SnCu2Ag (Amm2, No. 38) by PET-OMat-S (machine-learned potential) => volume 16 Å³/atom
Ag5Sn2 (P4/mmm) by DFT-r2SCAN => density of states within about 0.2 eV of the Fermi level 0.315 states/eV per atom
BiCsSTe (R3m, No. 160) by PET-OMat-S+D3(BJ) (machine-learned potential) => lowest optical phonon at the zone centre (negative if imaginary) 43.86 cm⁻¹, mean lattice thermal conductivity at 300 K 1.427 W/(m K), lattice thermal conductivity across the c axis at 300 K 1.514 W/(m K), lattice thermal conductivity along the c axis at 300 K 1.254 W/(m K), mean lattice thermal conductivity at 300 K with a single isotope of each element 1.430 W/(m K)
Ni2Sc2Te (P-6m2, No. 187) by DFT-r2SCAN => bulk modulus 91 GPa
Cu3Rb2KP2 (R-3m, No. 166) by PET-MAD-S 1.6 (machine-learned potential) => formation energy -0.4 eV/atom
aluminium tetraoxycarbide (Cmc2_1, No. 36), +0.5% biaxial strain in the (001) plane by DFT-r2SCAN => calculated smallest direct gap 4.441 eV
ordered In0.5Ga0.5Al2PBi2 (Cm, No. 8) by HISS+SOC => mean electron effective mass 0.04 m_e
PbMgSSe (C2/m) by DFT-PBEsol (remark: without LO-TO splitting) => highest zone-center phonon frequency 243 cm-1
PtNiGe (P4/nmm) by BEEF-vdW => density of states within about 0.2 eV of the Fermi level 0.191 states/eV per atom
ordered AuSeBr0.75Cl0.25 (P1, No. 1) by DFT-r2SCAN (remark: without LO-TO splitting) => highest zone-center phonon frequency 324 cm-1
Ag3Na3Sb2 (R-3m, No. 166) by PBEsol+D3 (remark: doubtful: the gap is so narrow that the bands may be inverted) => mean electron effective mass 0.14 m_e
zirconium orthogermanate (Cmmm, No. 65), at 2 GPa by rigid-ion Morse (force field) => volume 11 Å³/atom; vs experimental value: ZrGeO4 (I41/a) at ambient pressure: volume = 10.41 Å³/atom (diffraction)
ZrLiRbF6 (P312, No. 149) by r2SCAN+D3(BJ)-ATM => formation energy -3.7 eV/atom
CaSb2SnO6 (R3, No. 146), +1.5% shear strain between [1-100] and [0001] by rMS-RPBEl (remark: doubtful) => energy relative to the unstrained cell -0.093 meV/atom, shear stress 0.212 GPa
ordered W0.5Mo0.5SeS (P1, No. 1) by r2SCAN50 (remark: doubtful: it includes the strain energy of another functional's geometry) => energy of mixing from WMoSe4 and WMoS4 in the Cm structure 0.085 meV/atom
Rh2Re (Cmcm, No. 63), at 7.5 GPa by DFT-HSE06 => density of states within about 0.2 eV of the Fermi level 0.439 states/eV per atom
manganous sulfide (I-4m2, No. 119) by MACE-MPA-0 (machine-learned potential) (remark: doubtful) => formation energy -0.5 eV/atom; vs experimental value: MnS (Fm-3m): formation enthalpy = -207.1 kJ/mol (298 K, HF solution calorimetry)
spinel magnesium orthogermanate by QSGW => calculated band gap 7.4 eV; vs experimental value: Mg2GeO4 (spinel, Fd-3m): optical gap = 5.1 eV (film, spectroscopic ellipsometry)
Pd3W (I4/mmm, No. 139) by r2SCAN+SOC => density of states within about 0.2 eV of the Fermi level 0.609 states/eV per atom, mean Fermi velocity 4.006 10⁵ m/s
Pt2Nb (Cmcm, No. 63) by r2SCAN+SOC => calculated band gap 0.0 eV
V2B (I4/mcm, No. 140) by PET-OMat-S (machine-learned potential) => elastic constant C44 187.2 GPa, highest zone-centre vibration of the computed cell 586.1 cm⁻¹, Poisson's ratio (Hill average) 0.236, longitudinal speed of sound in a polycrystal 8.409 km/s, transverse speed of sound in a polycrystal 4.942 km/s, elastic Debye temperature 741.8 K
PdCo4Mn (P2/m, No. 10) by PET-OMat-S (machine-learned potential) (remark: without LO-TO splitting) => highest zone-center phonon frequency 285 cm-1
CuPdSc (I4mm, No. 107) by HISS+SOC => density of states within about 0.2 eV of the Fermi level 0.463 states/eV per atom, mean Fermi velocity 5.446 10⁵ m/s
ordered Mg0.5Cd0.5S0.25Te0.75 (Cm, No. 8) by WC => hole mass (harmonic mean over directions) 0.332 m_e, shear modulus (Hill average) 12.61 GPa, Young's modulus (Hill average) 34.60 GPa, Poisson's ratio (Hill average) 0.372, longitudinal speed of sound in a polycrystal 3.658 km/s